Calculated properties

At the DFT-LDA level, K2ClBr (space group R-3m) (+1% biaxial strain in the (0001) plane) shows a cell volume per atom of 30.2 A^3/atom.

According to PET-OMAD-S (machine-learned potential), TlGaBiI (space group P6_3mc) has a polycrystalline shear modulus in the Voigt-Reuss-Hill approximation of 7.59 GPa, an isotropic Young's modulus in the Voigt–Reuss–Hill (VRH) scheme of 20.83 GPa, an elastic stiffness constant C11 of 35.86 GPa, an elastic stiffness constant C12 of 28.68 GPa, an elastic stiffness constant C13 of 13.23 GPa and an elastic stiffness constant C33 of 64.04 GPa.

At the GGA-PBEsol level, ScTaPb2 (space group Amm2) shows a cell volume per atom of 22.2 A^3/atom.

In experiments on WTe2 (6-layer polytype, Pmn21), the band gap is 0.03 eV (film, doped, 2 layers, 10 K, ARPES). At the GW (G0W0@PBE) level, 2H-WTe2 (space group P63/mmc) shows a computed energy gap of 1.19 eV.